Computed values

Q: What does PBEsol+SOC give for Ni3In (Pm-3m) (+5.4% shear strain between [110] and [001])?
A: The calculated band-gap energy is 0.00 eV.
When unstrained Ni3In (P63/mmc) is measured, the band gap is 0 eV (a metal, no gap).

Q: What does HSE06 give for FeC4O4 (Ibam) (+2% uniaxial strain along [100])?
A: The calculated band-gap energy is 3.07 eV.

Task: estimate the rev-vdW-DF2 result for B$_{4}$N$_{2}$PSb (No. 8) (biaxial ε$_{∥}$ = -3%, (100) plane).
Answer: calculated band-gap energy 0.00 eV

Task: estimate the PBEsol0 result for Be8CoIrAl2 (P-4m2) (-0.5% uniaxial strain along [100]) (remark: doubtful: the k-points may have missed a band edge, or a crossing of bands).
Answer: calculated band-gap energy 1.35 eV

Q: What does HSE06 give for TiSe (No. 187) (lattice fixed to that of ZrSe)?
A: The calculated band-gap energy is 0.00 eV.

Q: What does PBEsol give for MoCr$_{5}$AlGa (No. 25) (biaxial ε$_{∥}$ = -1.2%, (001) plane)?
A: The calculated band-gap energy is 0.00 eV.

Task: estimate the r²SCAN result for C$_{6}$HF$_{2}$N$_{3}$O$_{6}$ (No. 5) (at 1.5 GPa).
Answer: calculated band-gap energy 2.95 eV

Q: What does HSEsol give for MgCu$_{2}$TiSe$_{4}$ (No. 82) (lattice fixed to that of MgCu$_{2}$TiS$_{4}$)?
A: The calculated band-gap energy is 1.85 eV.

Q: What does LDA (VWN) give for Ge$_{2}$HgS$_{2}$Te (No. 164) (at 1.5 GPa)?
A: The calculated band-gap energy is 0.00 eV.

Q: What does TASK give for In6GaP7 (R3)?
A: The calculated band-gap energy is 1.87 eV.

Task: estimate the GW (G₀W₀@PBEsol) result for C$_{5}$H$_{10}$N$_{2}$O$_{5}$ (No. 15) (at 1 GPa).
Answer: calculated band-gap energy 7.83 eV

Task: estimate the PBEsol result for Ga$_{4}$BPAs$_{4}$ (No. 44) ((100)-plane biaxial strain: +2%, cell clamped out of plane).
Answer: calculated band-gap energy 0.15 eV

Q: What does sX-LDA give for SbInF$_{6}$ (No. 148) (biaxial ε$_{∥}$ = -0.75%, (0001) plane)?
A: The calculated band-gap energy is 4.31 eV.

Task: estimate the PBEsol+DMFT result for La$_{2}$NiSb (No. 62) ([001] axis strained uniaxially by +1%).
Answer: calculated band-gap energy 0.00 eV

Q: What does HSE06 give for rock-salt HgSe (at 4.5 GPa)?
A: The calculated band-gap energy is 0.00 eV.
In experiments on HgSe (F-43m) at ambient pressure, the band gap is 0.0 eV (zero-gap material).

Q: What does HSE06 give for ordered In$_{0.5}$Ga$_{0.5}$S$_{0.75}$Te$_{0.25}$ (No. 6)?
A: The calculated band-gap energy is 1.69 eV.